DFT results

According to MS2, damiaoite (PtIn2) has a formation energy of -0.5 eV per atom.
According to LDA, CsTiBr3 (space group P6_3/mmc, no. 194) has a theoretical band gap of 0.0 eV.
At the r²SCAN level, Zr4S5Se3 (space group P3m1, no. 156) shows a theoretical band gap of 0.3 eV.
At the PBEsol level, SrPbSn2O6 (space group P4/mmm, no. 123) shows a lowest optical phonon at the zone centre (negative if imaginary) of -90.53 cm⁻¹.
At the r²SCAN level, Si3C (space group P2_1/m, no. 11) shows a density of 2.588 g/cm³, a mean distance to the nearest neighbour of 2.017 Å, a lattice constant a of 5.779 Å, a lattice constant b of 3.576 Å, a lattice constant c of 5.979 Å and a β of the conventional cell of 90.86 °.
At the PBE level, Mn2AuZn (space group P4/mmm, no. 123) (uniaxial strain ε = +2.25% along [110]) (remark: not the ground state) shows a density of states within about 0.2 eV of the Fermi level of 0.650 states/eV per atom, a mean Fermi velocity of 4.289 10⁵ m/s, a spin polarisation near the Fermi level of -46.33 %, a largest spin moment on one atom of 3.668 μB, an energy relative to the unstrained cell of 2.277 meV/atom and a uniaxial stress, positive in tension of 1.837 GPa.
At the r²SCAN level, TiNbAl4 (space group Amm2, no. 38) shows a formation energy of -0.4 eV per atom.
Experiment gives BaZrO3 (Pm-3m) a highest zone-centre phonon of 520 cm⁻¹ (cubic perovskite, ceramic, IR spectroscopy). According to PBE, cubic barium zirconium oxide (space group Pm-3m, no. 221) (initial symmetry P4mm) (remark: without LO-TO splitting) has a highest zone-center phonon frequency of 469 cm⁻¹.
According to GFN1-xTB (tight binding), W4SeS7 (space group R3m, no. 160) has a volume of 17 Å³ per atom.
According to PBE, Au4Li (space group R-3m, no. 166) (-0.5% (0001) biaxial strain) has a lattice constant a of 2.872 Å, a lattice constant c of 35.88 Å, a density of 15.45 g/cm³, a mean distance to the nearest neighbour of 2.778 Å, a shortest distance from Au to its first shell of neighbours of 2.716 Å and a longest distance from Au to its first shell of neighbours of 3.068 Å.
At the rigid-ion Morse (force field) level, MgZnSnGeO6 (space group R3, no. 146) (under 2 GPa) shows a volume of 10 Å³ per atom.
According to PBEsol, InBNAs (space group R3m) (remark: doubtful: it includes the strain energy of another functional's geometry) has a formation energy of -0.1 eV per atom.
Measurements on AlBr3 (P21/c) find a volume of 34.16 Å³/atom (293 K, diffraction). According to rev-vdW-DF2, AlBr3 (aluminium tribromide) (space group R-3, no. 148) has a volume of 27 Å³ per atom.
According to PBE, TaMo2N3 (space group P-3m1, no. 164) has a density of states within about 0.2 eV of the Fermi level of 0.561 states/eV per atom.
According to PBE, FeNi3Si2 (space group P-3m1, no. 164) has a density of states within about 0.2 eV of the Fermi level of 0.573 states/eV per atom, a spin polarisation near the Fermi level of -5.12 % and a largest spin moment on one atom of 1.019 μB.
According to SevenNet-l3i5 (machine-learned potential), HfZrWN3 (space group P3m1, no. 156) (remark: without LO-TO splitting) has a highest zone-center phonon frequency of 509 cm⁻¹.
According to PET-MAD-S 1.6 (machine-learned potential), HfZr (space group P-6m2) has a lowest optical phonon at the zone centre (negative if imaginary) of 87.84 cm⁻¹.
At the r²SCAN level, Hf2VN3 (space group P-3m1, no. 164) (-2.4% (11-20) biaxial strain) shows a strain normal to the (11-20) plane of 2.399 %.
According to PBEsol, Sn2SeTe (space group P4/mmm, no. 123) has a volume of 29 Å³ per atom.
At the optB88-vdW level, cubic perovskite PbSnO3 (space group Pm-3m) shows a bulk modulus of 134 GPa.
According to PBEsol, a nanosheet of TiMoTe4 (uniaxial strain ε_xx = -1%, x ∥ shortest lattice vector) has a lattice constant a of 3.246 Å, a lattice constant b of 6.439 Å, a mean distance to the nearest neighbour of 2.730 Å, a height between the outermost atoms of 4.200 Å, a shortest distance from Ti to its first shell of neighbours of 2.718 Å and a longest distance from Ti to its first shell of neighbours of 3.246 Å.
At the PET-OMat-S (machine-learned potential) level, Fe2Co7Mn (space group P3m1, no. 156) shows a formation energy of 0.0 eV per atom.
According to Stillinger-Weber (force field), Zn2STe (space group R3m, no. 160) has a shear modulus (Hill average) of 36.49 GPa, a Young's modulus (Hill average) of 97.05 GPa, an elastic constant C11 of 175.3 GPa, an elastic constant C12 of 85.67 GPa, an elastic constant C13 of 58.39 GPa and an elastic constant C33 of 123.1 GPa.
As measured, unstrained WO3 (P21/c) has a band gap of 2.72 eV. According to HSE06@PBE, monoclinic tungstia (space group P2_1/c, no. 14) (under biaxial strain of +2% in the (001) plane, other dimensions fixed) has a theoretical band gap of 2.9 eV.